phosphorus(III) bromide (P6_3) was studied in GW (G0W0 from PBE), where its calculated band gap equals 4.87 eV.
K2NiF4-type ZrBa2O4 (uniaxial strain ∥ [110]: +3%) was studied in HSE06@PBE, where its calculated band gap equals 4.87 eV.
Zr4CdAlC2 (P-6m2) was studied in PBE, where its density of states N(E) averaged over approximately E_F ± 0.2 eV equals 0.582 states/eV per atom.
Within LDA, alpha-Zr (P63/mmc) (-2.4% biaxial strain in the (0001) plane) (remark: doubtful) is found to have a total energy per atom referenced to zero strain of 9.983 meV/atom.
In the lab, GaN (P63mc) shows a shear modulus of 123 GPa (isotropic average of measured elastic constants), a Young's modulus of 320 GPa, a C11 of 390 GPa (298 K), a C12 of 145 GPa (single crystal, 300 K) and a C13 of 106 GPa (wurtzite). Within PBEsol, gallium(III) nitride is found to have a G_Hill of 107.2 GPa, an aggregate Young's modulus Y (VRH) of 270.4 GPa, a stiffness matrix element C11 of 344.5 GPa, a stiffness matrix element C12 of 128.2 GPa and a stiffness matrix element C13 of 92.81 GPa.
Experiment gives unstrained GaMn3 (tetragonal DO22, I4/mmm) a band gap of 0 eV (a metal, no gap). Within PBEsol, D03 GaMn3 (Fm-3m) (using the Ru3Ga cell parameters) is found to have a calculated band gap of 0.00 eV.
Within PBEsol, antifluorite potassium monoxide is found to have a Poisson's ratio ν_H in the Hill approximation of 0.303, an isotropic aggregate V_P of 4.527 km/s, a transverse elastic wave velocity in the polycrystal of 2.408 km/s and a Debye temperature (elastic) of 289.0 K.
CdMgSe2 (P3m1) (using the MgZnSe2 cell parameters) was studied in PBEsol0, where its calculated E_g (direct) equals 3.128 eV.
2H-SiGe (uniaxial strain ∥ [0001]: -3.6%) was studied in PBE, where its average lateral strain equals 0.537 %.
NbHfC2 (P4/mmm) (-0.8% (100) biaxial strain) was studied in PET-MAD-S 1.6 (machine-learned potential) (remark: without LO-TO splitting), where its ω_max(Γ) equals 635 cm-1.
Within r2SCAN, Co7Mo3Ti3 (R3m) (-1.5% (11-20) biaxial strain) is found to have an a-axis lattice constant of 4.663 angstrom, a unit cell dimension c of 25.02 angstrom, a crystal density of 8.812 g cm⁻³, an avg. NN distance r_NN of 2.437 angstrom, a minimum distance from Ti to its nearest neighbors of 2.531 angstrom and a largest Ti–ligand distance in the first coordination shell of 2.880 angstrom.
In2AlP2As (Cm) (+2% uniaxial strain along [010], other dimensions held) was studied in PBEsol, where its avg. NN distance r_NN equals 2.459 angstrom, its minimum distance from Al to its nearest neighbors equals 2.368 angstrom and its largest Al–ligand distance in the first coordination shell equals 2.462 angstrom.
In experiments on MgAu (CsCl type (B2), Pm-3m) at ambient pressure, a = 3.266 Å. B2 MgAu (Pm-3m) (at 5 GPa) was studied in PBEsol, where its a-axis lattice constant equals 3.205 angstrom, its crystal density equals 11.16 g cm⁻³, its avg. NN distance r_NN equals 2.775 angstrom, its minimum distance from Au to its nearest neighbors equals 2.775 angstrom, its largest Au–ligand distance in the first coordination shell equals 2.775 angstrom and its volumetric strain equals -4.675 %.
Within PBEsol, a 2D form of tungsten(IV) selenide (using the PtSe2 cell parameters) is found to have an avg. NN distance r_NN of 2.595 angstrom, a vertical distance between the top and bottom atoms of 2.945 angstrom and a mean distance d_avg of the 6 nearest atoms from the W site of 2.595 angstrom.
Within TPSS, Al3P2As (P3m1) (+1% uniaxial strain along [0001]) is found to have a volume per atom of 21.6 Å³/atom.
SnZnO2 (P4mm) was studied in PBE+D3(BJ), where its crystal density equals 5.356 g cm⁻³, its avg. NN distance r_NN equals 2.073 angstrom, its a-axis lattice constant equals 3.884 angstrom, its unit cell dimension c equals 4.440 angstrom and its mean distance d_avg of the 4 nearest atoms from the Zn site equals 2.019 angstrom.
When Pd3Ti (P63/mmc) is measured, the formation enthalpy is -260 kJ/mol. L12 Pd3Ti (Pm-3m) was studied in PET-OMat-S (machine-learned potential), where its heat of formation equals -0.65 eV atom⁻¹.
Bi2Mg2Ca (P-3m1) was studied in HSE06@PBE, where its calculated E_g (direct) equals 1.134 eV.
In3AsSb2 (I-4m2) (+0.75% (001) biaxial strain) was studied in PET-MAD-S 1.6 (machine-learned potential) (remark: without LO-TO splitting), where its ω_max(Γ) equals 194 cm-1.
Within r2SCAN, α-NaOH (Cmcm) (+4.5% biaxial strain in the (001) plane, other dimensions held) is found to have an electron effective mass m* of 0.53 mₑ.
GeSi5N8 (I-4) (+0.75% (100) biaxial strain) was studied in PBE, where its volume per atom equals 10.1 Å³/atom.
Within rev-vdW-DF2, PbSiAsSb (R3m) (remark: without LO-TO splitting) is found to have an ω_max(Γ) of 415 cm-1.
α-tungstic oxide (P4/nmm) (-3% (001) biaxial strain) was studied in PBE, where its total energy per atom referenced to zero strain equals 31.62 meV/atom and its average of the two in-plane principal stresses (tension taken as positive) equals -10.85 GPa.
Ba2STe (R-3m) was studied in PBEsol, where its crystal density equals 4.950 g cm⁻³, its avg. NN distance r_NN equals 3.266 angstrom, its a-axis lattice constant equals 4.673 angstrom, its unit cell dimension c equals 23.12 angstrom and its mean distance d_avg of the 6 nearest atoms from the Ba site equals 3.318 angstrom.
Within PBE, Fe2Co2PtNi7 (Pmm2) (+4.5% biaxial strain in the (001) plane) is found to have a density of states N(E) averaged over approximately E_F ± 0.4 eV of 1.085 states/eV per atom, a spin polarisation in the vicinity of the Fermi level of -59.50 %, a highest spin moment of any atom of 2.844 μ_B, a total energy per atom referenced to zero strain of 25.51 meV/atom and an average of the two in-plane principal stresses (tension taken as positive) of 6.936 GPa.
CuPt-ordered GaInSb2 was studied in r2SCAN (remark: without LO-TO splitting), where its ω_max(Γ) equals 207 cm-1.
Within SCAN, K3NaPb8 (P3m1) is found to have a density of states N(E) averaged over approximately E_F ± 0.4 eV of 0.398 states/eV per atom.
Within MACE-MPA-0 (machine-learned potential), cubic perovskite BaMoO3 (Pm-3m) (+2% biaxial strain in the (110) plane, other dimensions held) is found to have a total energy per atom referenced to zero strain of 10.51 meV/atom and an average of the two in-plane principal stresses (tension taken as positive) of 5.701 GPa.
Ti2CSi (R-3m) (under 2 GPa pressure) was studied in LDA (VWN), where its density of states N(E) averaged over approximately E_F ± 0.2 eV equals 0.464 states/eV per atom and its avg. Fermi velocity v_F equals 3.912 10⁵ m/s.
Al3GaAs3Sb (Ima2) was studied in PBE, where its reciprocal of the direction-averaged inverse hole effective mass equals 0.192 mₑ.
Ga8P5As3 (Pm) was studied in GFN1-xTB (tight binding), where its G_Hill equals 34.74 GPa and its aggregate Young's modulus Y (VRH) equals 88.34 GPa.
In experiments on SnSb (B1, Fm-3m) at ambient pressure, the density is 6.94 g/cm³. Within r2SCAN, SnSb (P6/mmm) (at 6 GPa) is found to have an a-axis lattice constant of 3.159 angstrom, a unit cell dimension c of 5.961 angstrom, a crystal density of 7.752 g cm⁻³, an avg. NN distance r_NN of 2.981 angstrom, a minimum distance from Sb to its nearest neighbors of 2.981 angstrom and a largest Sb–ligand distance in the first coordination shell of 3.159 angstrom.